{"compound": "CaSnO3", "system": "(110) film, about 12 Å thick (on the ordered crystal's own axes)", "method": "PBEsol", "lattice constant a [Å]": 5.394, "lattice constant b [Å]": 7.526, "mean distance to the nearest neighbour [Å]": 2.078, "height between the outermost atoms [Å]": 10.85}
{"compound": "strontium palladium tin arsenide (Sr2Pd4Sn3As)", "space_group": "P-4m2, #115", "system": "Ag_Pd (site 3 of 3), 1 in 16", "method": "r²SCAN", "lattice constant a [Å]": 4.663, "lattice constant c [Å]": 10.51, "mean distance from the doped site to its 5 nearest neighbours [Å]": 2.784, "change in volume per atom [%]": 0.777}
{"compound": "intermetallic CrRh5", "space_group": "Cm, #8", "method": "PBEsol", "lattice constant a [Å]": 9.728, "lattice constant b [Å]": 2.670, "lattice constant c [Å]": 6.269, "density [g/cm³]": 11.92, "mean distance to the nearest neighbour [Å]": 2.574, "β of the conventional cell [°]": 104.3}
{"compound": "intermetallic Ru2Co3Cu5", "space_group": "P-6m2, #187", "system": "Pt_Ru, 25% Pt", "method": "PBEsol", "lattice constant a [Å]": 2.574, "lattice constant c [Å]": 20.39, "mean distance from the doped site to its 12 nearest neighbours [Å]": 2.604, "change in volume per atom [%]": 1.242}
{"compound": "BaZrO3", "space_group": "I4/mcm", "method": "HSE06", "lattice constant a [Å]": 5.927, "lattice constant c [Å]": 8.386}
{"compound": "TaPd", "space_group": "P4/nmm", "system": "As substituting for Pd, 1 in 16", "method": "r²SCAN", "lattice constant a [Å]": 3.297, "lattice constant c [Å]": 6.047, "mean distance from the doped site to its 14 nearest neighbours [Å]": 2.970, "change in volume per atom [%]": 0.265}
{"compound": "WTi2VC4", "space_group": "R-3m", "system": "Fe substituting for W, 1 in 4", "method": "r²SCAN", "lattice constant a [Å]": 3.010, "lattice constant c [Å]": 29.73, "mean distance from the doped site to its 6 nearest neighbours [Å]": 2.120, "change in volume per atom [%]": -1.320}
{"compound": "HfW2TiO8", "space_group": "Imm2", "system": "N substituting for O (site 1 of 4), 12.5% N", "method": "r²SCAN", "lattice constant a [Å]": 6.703, "lattice constant b [Å]": 6.732, "lattice constant c [Å]": 6.083, "mean distance from the doped site to its 3 nearest neighbours [Å]": 1.978, "change in volume per atom [%]": 0.529}
{"compound": "scandium bismuth selenide (Sc2BiSe)", "space_group": "R-3m, #166", "method": "r²SCAN", "lattice constant a [Å]": 4.027, "lattice constant c [Å]": 20.12, "density [g/cm³]": 6.661, "mean distance to the nearest neighbour [Å]": 2.823, "shortest distance between two atoms [Å]": 2.775}
{"compound": "barium ruthenium iron oxide (Ba2RuFeO6)", "space_group": "Fm-3m, #225", "system": "Ir_Fe, 1 in 4", "method": "PBEsol", "remark": "not the ground state", "lattice constant a [Å]": 7.949, "mean distance from the doped site to its 6 nearest neighbours [Å]": 1.996, "change in volume per atom [%]": 0.418}
{"compound": "alpha-titanium aluminum carbide 312", "system": "Sb_Al, 1 in 8", "method": "r²SCAN", "lattice constant a [Å]": 3.078, "lattice constant c [Å]": 18.59, "mean distance from the doped site to its 12 nearest neighbours [Å]": 2.993, "change in volume per atom [%]": 0.359}
{"compound": "iron germanide (Fe13Ge3)", "space_group": "Pm-3m, #221", "lab value": "a = 5.763 Å", "method": "PBEsol", "lattice constant a [Å]": 5.626}
{"compound": "WPd12Sn3", "space_group": "P4/mmm", "system": "Pt substituting for Pd (site 3 of 5), 4.17% Pt", "method": "r²SCAN", "lattice constant a [Å]": 3.965, "lattice constant c [Å]": 16.02, "mean distance from the doped site to its 12 nearest neighbours [Å]": 2.840, "change in volume per atom [%]": 0.066}
{"compound": "hafnium nickel telluride (Hf6NiTe2)", "space_group": "P31m, #157", "system": "Se_Te, 1 in 6", "method": "r²SCAN", "lattice constant a [Å]": 7.570, "lattice constant c [Å]": 3.648, "mean distance from the doped site to its 9 nearest neighbours [Å]": 2.890, "change in volume per atom [%]": -1.390}
{"compound": "intermetallic Pt7Cu2", "space_group": "P-31m, #162", "method": "r²SCAN", "lattice constant a [Å]": 4.740, "lattice constant c [Å]": 6.741, "density [g/cm³]": 18.90, "mean distance to the nearest neighbour [Å]": 2.692, "mean distance from Cu to its 12 nearest neighbours [Å]": 2.714}
{"compound": "Cd2HgS2Te", "space_group": "Imm2, #44", "method": "r²SCAN", "lattice constant a [Å]": 4.335, "lattice constant b [Å]": 12.98, "lattice constant c [Å]": 6.076}
{"compound": "Y2CuS2Te2O14", "space_group": "P-1, #2", "lab value": "a = 5.165, b = 7.815, c = 8.101 Å (298 K, X-ray diffraction, on the paper's own axes)", "method": "r²SCAN", "lattice constant a [Å]": 5.163, "lattice constant b [Å]": 7.847, "lattice constant c [Å]": 8.132}
{"compound": "Sr2Pd3AlSi4", "space_group": "C222", "system": "Pt substituting for Pd (5-fold site), 1 in 9", "method": "r²SCAN", "lattice constant a [Å]": 5.963, "lattice constant b [Å]": 5.984, "lattice constant c [Å]": 10.45, "mean distance from the doped site to its 5 nearest neighbours [Å]": 2.453, "change in volume per atom [%]": -0.014}
{"compound": "Al3AsSb2", "space_group": "I-4m2, #119", "method": "HSE06", "lattice constant a [Å]": 4.251, "lattice constant c [Å]": 18.00, "density [g/cm³]": 4.079, "mean distance to the nearest neighbour [Å]": 2.582, "shortest distance between two atoms [Å]": 2.519}
{"compound": "AgBC4N4 (silver tetracyanoborate)", "space_group": "P-43m, #215", "system": "Ru_Ag, 1 in 4", "method": "r²SCAN", "lattice constant a [Å]": 5.691, "mean distance from the doped site to its 4 nearest neighbours [Å]": 2.066, "change in volume per atom [%]": -2.717}
{"compound": "intermetallic Pd8Cu2In", "space_group": "C2/m, #12", "method": "r²SCAN", "lattice constant a [Å]": 13.85, "lattice constant b [Å]": 3.937, "lattice constant c [Å]": 6.223, "density [g/cm³]": 11.20, "mean distance to the nearest neighbour [Å]": 2.668, "β of the conventional cell [°]": 107.2}
{"compound": "intermetallic Mg3La3PdIn2", "system": "(10-10)-cut slab, about 13 Å thick (on the ordered crystal's own axes)", "method": "PBEsol", "lattice constant a [Å]": 4.699, "lattice constant b [Å]": 7.612, "mean distance to the nearest neighbour [Å]": 2.962, "height between the outermost atoms [Å]": 11.58}
{"compound": "Ga2Al2PSb3", "space_group": "Cm, #8", "method": "HSE06", "lattice constant a [Å]": 14.02, "lattice constant b [Å]": 4.225, "lattice constant c [Å]": 7.336, "density [g/cm³]": 4.577, "mean distance to the nearest neighbour [Å]": 2.523, "β of the conventional cell [°]": 100.1}
{"compound": "MgCd4S3Se2", "space_group": "Cm", "method": "HSE06", "lattice constant a [Å]": 21.84, "lattice constant b [Å]": 4.209, "lattice constant c [Å]": 5.940}
{"compound": "In4Ga2PAs5", "space_group": "P1, #1", "method": "r²SCAN", "lattice constant a [Å]": 4.183, "lattice constant b [Å]": 8.351, "lattice constant c [Å]": 9.415}
{"compound": "Sc2InAlN4", "space_group": "P4mm", "method": "HSE06", "lattice constant a [Å]": 3.158, "lattice constant c [Å]": 8.804, "density [g/cm³]": 5.443, "mean distance to the nearest neighbour [Å]": 2.123, "shortest distance between two atoms [Å]": 2.059}
{"compound": "CaIrO3 (calcium iridate)", "space_group": "Cmcm, #63", "system": "Fe_Ir, 1 in 6", "method": "r²SCAN", "lattice constant a [Å]": 3.142, "lattice constant b [Å]": 9.829, "lattice constant c [Å]": 7.269, "mean distance from the doped site to its 6 nearest neighbours [Å]": 2.017, "change in volume per atom [%]": -0.311}
{"compound": "ZrTi2NiSi4", "space_group": "Pm", "method": "r²SCAN", "lattice constant a [Å]": 5.102, "lattice constant b [Å]": 3.688, "lattice constant c [Å]": 6.316}
{"compound": "CuInSiSe4", "space_group": "I-4, #82", "method": "r²SCAN", "lattice constant a [Å]": 5.835, "lattice constant c [Å]": 10.36}
{"compound": "calcium platinum zinc phosphide (Ca2Pt7ZnP3)", "space_group": "I-4m2, #119", "system": "Au_Pt (site 1 of 4), 1 in 14", "method": "r²SCAN", "lattice constant a [Å]": 4.028, "lattice constant c [Å]": 26.88, "mean distance from the doped site to its 12 nearest neighbours [Å]": 2.839, "change in volume per atom [%]": 0.685}
{"compound": "niobium telluride (Nb3Te)", "space_group": "Pm-3n, #223", "system": "Mn_Nb, 1 in 24", "method": "r²SCAN", "lattice constant a [Å]": 5.262, "mean distance from the doped site to its 14 nearest neighbours [Å]": 3.054, "change in volume per atom [%]": -0.350}
{"compound": "Cs3HSe2O8", "space_group": "C2/m, #12", "system": "K_Cs (9-fold site), 1 in 6", "method": "HSE06", "lattice constant a [Å]": 11.48, "lattice constant b [Å]": 6.270, "lattice constant c [Å]": 8.869, "change in volume per atom [%]": -2.119}